DFT results

Formula  Space group  Method  Remark  Computed band gap [eV]  lab value
Y₃LaO₆  R3  DFT (r2SCAN)  -  4.8  -
matlockite (PbClF)  P4/nmm  DD-r2SCANH with spin-orbit coupling  -  5.1  band gap 5.2 eV (single crystal, reflection spectroscopy)
PdBr2  C2/m  hybrid DFT (HSE06)  -  1.7  -
MoK₂Cl₆  I4/mmm  hybrid DFT (HSE06)  -  1.4  -
NiCaSb  P2₁3  DFT (r2SCAN)  -  0.0  -
CuI  P3m1  hybrid DFT (HSE06)  -  3.0  CuI (F-43m): band gap 2.95 eV
Be₂NbH₉  P6̄  DFT (r2SCAN)  -  2.7  -
SBr₂  Fdd2  hybrid DFT (HSE06)  -  2.6  -
Ba4Pd5Zn3  Amm2  DFT (r2SCAN)  -  0.0  -
CdMgSiS₄  I4̄  hybrid DFT (HSE06)  -  3.6  -
Sc₂BaOF₆  Cmmm  hybrid DFT (HSE06)  -  5.9  -
AuLaOSe  Cmme  hybrid DFT (HSE06)  -  1.6  -
AgCsO  Cmcm  hybrid DFT (HSE06)  -  2.5  -
GaNiYb₂  Amm2  DFT (r2SCAN)  -  0.0  -
BaCuSF  P4/nmm  DD-r2SCANH with spin-orbit coupling  -  3.3  band gap 3.2 eV (optical measurement)
PdF₂  I4₁/amd  PBE0  -  4.2  -
Zn₆Zr₂Ca  P6/mmm  DFT-PBE  -  0.0  -
HfMgLi₂O₄  I4̄m2  evGW0  -  6.4  -
perovskite InLaO₃  -  hybrid DFT (HSE06)  -  4.3  -
Mo₂CrLiO₈  P1  r2SCAN+U  -  2.4  -
Ti3PdPt2Sn3  P3m1  hybrid DFT (HSE06)  -  1.1  -
GaPt₂Dy  Pnma  DFT-PBE  4f levels left out  0.0  -
beta-NiO₂H₂  -  DFT (r2SCAN)  -  2.9  optical gap 3.7 eV (approximate, p-type, discharged electrode material, optical absorption)
SnOHBr  C2/m  r2SCAN+rVV10  -  2.4  -
AlW₇  P4/mmm  DFT (r2SCAN)  -  0.0  -
LuCsS₂  R3̄m  hybrid DFT (HSE06)  -  3.0  -
OsFeCl₈  P2/c  r2SCAN+U+rVV10  -  0.4  -
Ba4Nb5O11  P4/mmm  DFT (r2SCAN)  -  0.0  -
BiMg2GaS5  P3m1  DD-RSH-CAM with spin-orbit coupling  -  2.0  -
NaRh2GaP  I4mm  r2SCAN+rVV10  -  0.0  -
Na2BiAsO6  R-3  DFT (r2SCAN)  -  0.9  -
PtTlO₃  Fd3̄m  DFT (r2SCAN)  -  0.3  -